Calculated properties

ordered Na0.75Li0.25Br in Pm-3m by PBE+D3(BJ) -> average volume per atom 24.5 Å^3/atom
cubic indium monophosphide in F-43m, at 3 GPa by GFN1-xTB (tight binding) -> average volume per atom 25.6 Å^3/atom; vs experiment: InP (F-43m) at ambient pressure: volume = 25.41 Å³/atom (diffraction)
Ti3AlC in Pm-3m by DFT-PBEsol -> average volume per atom 14.2 Å^3/atom
GaBAs2 in P-4m2, -1.2% uniaxial strain along [110] by DFT (LDA) -> average volume per atom 17.4 Å^3/atom
ordered Si0.5Sn0.5 in P-6m2, biaxial ε∥ = -2.4%, (0001) plane by DFT-PBEsol -> average volume per atom 25.9 Å^3/atom
chalcopyrite Ga0.5In0.5As by SevenNet-0 (machine-learned potential) -> average volume per atom 26.6 Å^3/atom
RbYS2 in R-3m, -0.8% biaxial strain in the (0001) plane by SevenNet-l3i5 (machine-learned potential) -> average volume per atom 27.5 Å^3/atom; vs experiment: unstrained RbYS2 (R-3m): volume = 26.95 Å³/atom (302 K, diffraction)
BaAlGeH in P3m1 by DFT-PBEsol -> average volume per atom 20.7 Å^3/atom; vs experiment: volume = 21.32 Å³/atom (300 K, diffraction)
CSi3 in R3m by DFT-PBEsol -> average volume per atom 14.1 Å^3/atom
NiOsAl2 in P4/mmm by DFT (LDA) -> average volume per atom 12.4 Å^3/atom
TaHfN in P4/nmm by PET-OMAD-S (machine-learned potential) -> average volume per atom 14.1 Å^3/atom
osmium monosilicide in Pm-3m by DFT-PBEsol -> average volume per atom 12.7 Å^3/atom; vs experiment: OsSi (P213): volume = 13.22 Å³/atom (diffraction)
A15 niobium-three-tin, biaxial ε∥ = +1.5%, (001) plane by DFT-PBEsol -> average volume per atom 18.5 Å^3/atom; vs experiment: unstrained Nb3Sn (Pm-3n): volume = 18.64 Å³/atom (diffraction)
CaCuO2 in P4/mmm, at 5 GPa by DFT-r2SCAN -> average volume per atom 11.2 Å^3/atom
LiCoTe2 in R-3m by DFT-PBEsol -> average volume per atom 20.6 Å^3/atom
Pb2Si in Fm-3m by DFT (LDA) -> average volume per atom 27.5 Å^3/atom
vacancy-ordered double perovskite cesium chlorostannate in Fm-3m by AM05 -> average volume per atom 33.8 Å^3/atom; vs experiment: volume = 30.77 Å³/atom (diffraction)
Rb3AgBr4 in Pm-3m by PET-OMAD-S (machine-learned potential) -> average volume per atom 35.3 Å^3/atom
TiNi2Sn in Fm-3m by PET-OMAD-S (machine-learned potential) -> average volume per atom 13.8 Å^3/atom; vs experiment: volume = 14.11 Å³/atom (diffraction)
Ba4S3O in Pm-3m by DFT (LDA) -> average volume per atom 28.9 Å^3/atom
rutile magnesium difluoride in P42/mnm, at 6 GPa by DFT (LDA) -> average volume per atom 10.1 Å^3/atom; vs experiment: MgF2 (P42/mnm) at ambient pressure: volume = 10.87 Å³/atom (diffraction)
c-boron monoarsenide, biaxial ε∥ = +1.5%, (001) plane by DFT-PBE -> average volume per atom 14.3 Å^3/atom; vs experiment: unstrained BAs (F-43m): volume = 13.63 Å³/atom (diffraction)
BaMg2P2 in P-3m1 by DFT (LDA) -> average volume per atom 24.1 Å^3/atom
cadmoselite (cadmium(II) selenide), biaxial ε∥ = -1%, (0001) plane by PET-OMat-S (machine-learned potential) -> average volume per atom 29.5 Å^3/atom; vs experiment: unstrained CdSe (P63mc): volume = 28.05 Å³/atom (diffraction)
TiTaCu2 in Fm-3m by DFT-r2SCAN -> average volume per atom 14.5 Å^3/atom
AlTi in P63/mmc by DFT-r2SCAN -> average volume per atom 16.6 Å^3/atom
MgZn2O3 in I4/mmm by PET-OMat-S (machine-learned potential) -> average volume per atom 10.0 Å^3/atom
ditantalum silicide in I4/mcm, at 12 GPa by DFT-PBEsol -> average volume per atom 15.1 Å^3/atom
zinc-blende aluminium antimonide by DFT-PBEsol -> average volume per atom 29.3 Å^3/atom; vs experiment: volume = 28.86 Å³/atom (diffraction)
ordered Hg0.5Zn0.5Te in P3m1 by Stillinger-Weber (force field) -> average volume per atom 30.9 Å^3/atom
Sr in Fm-3m by WC -> average volume per atom 47.3 Å^3/atom; vs experiment: volume = 56.32 Å³/atom (diffraction)
RbLaS2 in R-3m by PET-OMAD-S (machine-learned potential) -> average volume per atom 29.7 Å^3/atom; vs experiment: volume = 30.54 Å³/atom (293 K, diffraction)